Calculated properties

Calculations on Mo (Im-3m) with revPBE yield a volume of 16.0 Å3/atom. When it is measured, the volume is 15.57 Å³/atom (diffraction).
Calculations on cubic STO (biaxial ε_∥ = +0.8%, (110) plane) with PET-OMAD-S (machine-learned potential) yield a lowest optical phonon frequency at Γ (imaginary shown as negative) of -121.2 cm^-1.
Calculations on trigonal SnSi5C6 (P3m1) (biaxial ε_∥ = -0.8%, (0001) plane) with PBE+D3 yield a volume of 11.1 Å3/atom.
Calculations on tetragonal Ba2SrTi3O9 (P4/mmm) with GGA-PBE yield an effective mass of electrons of 0.57 m_e.
With HSE06@PBE, we obtain for sillimanite (Al2SiO5) (Pnma) a calculated E_g of 7.08 eV. Measurements on it find a band gap of 9.1 eV (single crystal, XPS valence edge plus core-level electron energy loss onset).
With GGA-PBE, we obtain for monoclinic Mg5Se2Te3 (C2/m) (under +3.38% shear between [100] and [010]) a calculated E_g of 0.72 eV.
Calculations on orthorhombic HfZr2TiSi8 (Amm2) with r²SCAN yield a volume of 16.0 Å3/atom.
With r²SCAN, we obtain for monoclinic NbWTi2O8 (Pm) (biaxial ε_∥ = -0.5%, (001) plane) a d_max from W to its first coordination shell of 2.044 angstrom and a (001) out-of-plane strain of 0.617 %.